Task: estimate the r2SCAN meta-GGA result for Y2La4O9 (R3) (+1% (0001) biaxial strain).
Answer: volume 15.6 Å³/atom

Task: estimate the DFT (PBEsol) result for cubic potassium aluminate.
Answer: volume 16.1 Å³/atom
In the lab, KAlO2 (Pbca) shows a volume of 14.35 Å³/atom (diffraction).